At the PET-OMat-S (machine-learned potential) level, monoclinic tungsten cobalt nickel silicide W2CoNiSi8 (P2/m) (remark: without LO-TO splitting) shows an ω_max(Γ) of 440 cm-1.
According to DFT (LDA), tetragonal Na4AsBr (I4/mmm) (ε_biax = -1% in the (001) plane) (remark: without LO-TO splitting) has an ω_max(Γ) of 225 cm-1.
At the PET-OMAD-S (machine-learned potential) level, trigonal Hf3CN2 (P-3m1) (remark: without LO-TO splitting) shows an ω_max(Γ) of 629 cm-1.
According to PBE+D3(BJ), monoclinic scandium silver iodide ScAgI4 (P2/m) (remark: without LO-TO splitting) has an ω_max(Γ) of 231 cm-1.
According to DFT-PBEsol, rhombohedral strontium magnesium selenide SrMgSe2 (R-3m) (ε_biax = -1.5% in the (0001) plane) (remark: without LO-TO splitting) has an ω_max(Γ) of 260 cm-1.
At the PET-OMat-S (machine-learned potential) level, MgMnAs2 (R3m) (remark: without LO-TO splitting) shows an ω_max(Γ) of 273 cm-1.
At the PET-MAD-S 1.6 (machine-learned potential) level, CO2 (P42/mnm) (at 4.5 GPa) (remark: without LO-TO splitting) shows an ω_max(Γ) of 1296 cm-1. When CO2 (alpha-CO2 (cubic), Pa-3) is measured, the highest zone-centre phonon is 2344 cm⁻¹ (film, 65 K, infrared transmission spectroscopy).
At the DFT-PBEsol level, orthorhombic Na2SiO3 (Cmc21) (remark: without LO-TO splitting) shows an ω_max(Γ) of 998 cm-1.
At the SevenNet-0 (machine-learned potential) level, tetragonal lutetium bismuth aluminum oxide LuBiAl2O6 (P4/mmm) (remark: without LO-TO splitting) shows an ω_max(Γ) of 791 cm-1.
According to PET-OMat-S (machine-learned potential), hexagonal VSiC2 (P63mc) (remark: without LO-TO splitting) has an ω_max(Γ) of 753 cm-1.
According to MACE-MPA-0 (machine-learned potential), GeSi4C4Sn (P3m1) (remark: doubtful: it relaxed to a cell whose proportions differ from the given one's by over 8%; without LO-TO splitting) has an ω_max(Γ) of 807 cm-1.
According to PET-OMat-S (machine-learned potential), orthorhombic intermetallic PdAuBi8 (C222) (remark: without LO-TO splitting) has an ω_max(Γ) of 103 cm-1.
At the DFT (LDA) level, hexagonal tin molybdenum sulfide SnMoS4 (P-6m2) (ε_biax = +2% in the (0001) plane) (remark: without LO-TO splitting) shows an ω_max(Γ) of 415 cm-1.
According to DFT-PBEsol, rhombohedral cesium yttrium fluoride CsYF4 (R-3m) (remark: without LO-TO splitting) has an ω_max(Γ) of 456 cm-1.
At the DFT-PBEsol level, a free-standing 2D crystal of iron selenide FeSe (strained +1.5% along both in-plane axes) (remark: doubtful; without LO-TO splitting) shows an ω_max(Γ) of 338 cm-1.
According to PET-OMAD-S+D3(BJ) (machine-learned potential), monoclinic InSe (remark: without LO-TO splitting) has an ω_max(Γ) of 221 cm-1. Experimentally, InSe (gamma (layered), R3m) has a highest zone-centre phonon of 227 cm⁻¹ (Raman).